DFT results

DFT-LDA run on MgLaYO₄ (I4mm) finished: formation enthalpy = -3.55 eV per atom
MACE-MPA-0 (machine-learned potential) run on ordered Sc₀.₈Ga₀.₂N (R3̄m) finished: C44 = 116.2 GPa, VRH Poisson's ratio = 0.229, longitudinal sound velocity v_l (polycrystalline) = 8.881 km/s, transverse wave speed c_T in a polycrystalline solid = 5.265 km/s, θ_D from the mean sound velocity = 778.2 K
GGA-PBE run on InGaPSb (Pmm2) finished: cell parameter a = 4.251 Å, b = 4.313 Å, lattice constant c = 6.132 Å, theoretical density = 4.982 g/cm^3, average nearest-neighbor distance = 2.559 Å
GGA-PBE run on FeB-type MnB (Pnma), +2% uniaxial strain along [100] finished: average DOS within approximately ±0.2 eV of the Fermi level = 0.497 states/eV per atom, spin polarization near the Fermi level = 29.15 %, largest on-site spin moment = 1.969 Bohr magnetons, ΔE vs. the undeformed cell = 3.020 meV atom⁻¹, uniaxial stress (tension positive) = 5.901 GPa
r²SCAN run on A15 Ti₃Ir, -3% equibiaxial strain in (111), other strain components zero finished: average DOS within approximately ±0.2 eV of the Fermi level = 1.148 states/eV per atom, ΔE vs. the undeformed cell = 37.44 meV atom⁻¹, ⟨σ_∥⟩ (tension positive) = -13.10 GPa
r²SCAN run on WN (P6₃mc), shear strain of +4.5% between the [0001] and [11̄00] directions finished: average nearest-neighbor distance = 1.998 Å, min. N–1NN distance = 1.998 Å, longest N–neighbour distance in the first coordination sphere = 2.102 Å
vdW-DF-C09 run on WSeS (P3̄m1), uniaxial [11̄00] strain of -1.2% finished: directionally averaged hole effective mass (harmonic mean) = 0.700 mₑ
GGA-PBE run on Cs2CuInBr6 (Fm-3m) finished: mean atomic volume = 32.8 Å³/atom
PBE0@PBE run on GeSi3 (P3m1), +0.8% uniaxial strain along [0001] finished: calculated lowest direct bandgap = 1.896 eV
rev-vdW-DF2 run on ordered GeS₀.₅Se₀.₅ (P2₁/m), +1.5% uniaxial deformation along [010], cell otherwise fixed finished: calculated energy gap = 1.02 eV; vs observed: unstrained GeS0.5Se0.5 (alloy, Pnma): band gap 1.38 eV (polarised absorption and photoreflectance)
PET-OMat-S (machine-learned potential) run on α-PbO2-type SnO2 (Pbcn) finished: mean atomic volume = 12.4 Å³/atom; vs observed: SnO2 (P42/mnm): volume 11.91 Å³/atom (diffraction)
PBE0 run on SiO2 (Pna21), -2.25% uniaxial strain along [001] finished: calculated lowest direct bandgap = 8.281 eV; vs observed: unstrained SiO2 (P42/mnm): optical gap 8.75 eV (single crystal, 290 K, optical absorption threshold)